Computed values

MEAM (force field) predicts that L12-ordered CoPt3 (-1.5% uniaxial strain along [110]) has an atomic volume of 14.3 Å³ per atom. In the lab, unstrained CoPt3 (Pm-3m) shows a volume of 14.06 Å³/atom (diffraction).
PET-MAD-S 1.6+D3(BJ) (machine-learned potential) gives BaSrNH in No. 8 (+1% biaxial strain in the (010) plane) an atomic volume of 21.2 Å³ per atom.
PET-OMAD-S (machine-learned potential) predicts that MgCd5ZnTe7 (magnesium cadmium zinc telluride) in No. 160 (+1% uniaxial strain along [11-20]) has an atomic volume of 33.3 Å³ per atom.
LDA gives Si7C5Ge2 in No. 160 (at 1 GPa) an atomic volume of 12.7 Å³ per atom.
rev-vdW-DF2 predicts that PdSe6Br2 in No. 2 has an atomic volume of 26.3 Å³ per atom.
r2SCAN predicts that Y3GaO6 in Cmc21 (+2% biaxial strain in the (001) plane) has an atomic volume of 13.7 Å³ per atom.
r²SCAN-L gives AgHoO2 (silver holmium oxide) in No. 166 (remark: not the ground state) an atomic volume of 14.3 Å³ per atom.
r²SCAN+D3(BJ)-ATM predicts that CH7P7O4 in No. 7 (-1% biaxial strain in the (100) plane) has an atomic volume of 14.3 Å³ per atom.
HSE12s gives the Li-Mg-Ag-Au compound LiMgAg2Au3 in No. 5 an atomic volume of 18.8 Å³ per atom.
PBEsol gives the La-Pd-Cu-Zn compound LaPdCuZn in No. 160 (-1% biaxial strain in the (0001) plane) an atomic volume of 19.2 Å³ per atom.
r2SCAN gives BaTiS4 in C2/c (+2% biaxial strain in the (100) plane) an atomic volume of 28.7 Å³ per atom.
PET-OMat-S (machine-learned potential) gives CaPb2Hf3O9 (calcium lead hafnium oxide) in No. 65 (at 1.5 GPa) an atomic volume of 14.0 Å³ per atom.
HSE06 predicts that monoclinic W18O49 (+1.5% biaxial strain in the (001) plane) (remark: doubtful: the cell isn't fully relaxed) has an atomic volume of 13.3 Å³ per atom. Measurements on unstrained W18O49 (P2/m) find a volume of 13.16 Å³/atom (diffraction).
r2SCAN predicts that GaAl3P2As2 in No. 38 has an atomic volume of 21.6 Å³ per atom.
MACE-MPA-0 (machine-learned potential) gives CaZrPb2O6 in P4mm (remark: doubtful: it relaxed to a cell whose proportions differ from the given one's by over 8%) an atomic volume of 16.6 Å³ per atom.
r2SCAN gives NaNCO in No. 160 an atomic volume of 13.9 Å³ per atom. As measured, it has a volume of 13.93 Å³/atom (diffraction).
r2SCAN gives TiVN2 (titanium vanadium nitride) in No. 166 (+1.2% uniaxial strain along [11-20]) an atomic volume of 9.1 Å³ per atom.
TM gives LuGeNO2 in No. 74 an atomic volume of 10.6 Å³ per atom.
rev-vdW-DF2 gives the Nb-Au compound NbAu2 in No. 191 an atomic volume of 17.3 Å³ per atom. Experimentally, it has a volume of 16.89 Å³/atom (diffraction).
r2SCAN gives the Ti-Ta-Mo compound TiTa2Mo in No. 216 an atomic volume of 17.0 Å³ per atom.
optB88-vdW gives the K-Ba-Hg-Bi compound KBaHgBi in No. 216 an atomic volume of 38.0 Å³ per atom.
WC gives In3GaTe2S2 in No. 22 (remark: doubtful: the k-mesh, or the interpolation on it, may be too coarse) an atomic volume of 27.5 Å³ per atom.
PBEsol predicts that MnBSi in No. 11 has an atomic volume of 9.7 Å³ per atom.
r2SCAN predicts that the Cr-Pt compound CrPt in No. 51 has an atomic volume of 14.5 Å³ per atom.
HSE06 gives Sr2IrCoSi2 (strontium iridium cobalt silicide) in No. 115 an atomic volume of 23.7 Å³ per atom.
HSE06 gives CsCl-type SrS (at 4.5 GPa) an atomic volume of 22.6 Å³ per atom. When SrS (Fm-3m) at ambient pressure is measured, the volume is 27.27 Å³/atom (diffraction).
HSE06 predicts that CuGa4AlTe8 (copper gallium aluminum telluride) in No. 111 has an atomic volume of 30.4 Å³ per atom.
WC predicts that Cs2SnCl3Br in No. 107 has an atomic volume of 36.9 Å³ per atom.
PET-OMat-S (machine-learned potential) predicts that BaSrCl4 (barium strontium chloride) in No. 123 has an atomic volume of 31.5 Å³ per atom.
PBEsol+D3 gives Rb2BaSiSe4 in No. 121 an atomic volume of 33.5 Å³ per atom.
r2SCAN predicts that Tl4O5Te in No. 87 has an atomic volume of 18.5 Å³ per atom.
HSE06 gives the Ru-In compound RuIn3 in No. 136 an atomic volume of 22.3 Å³ per atom.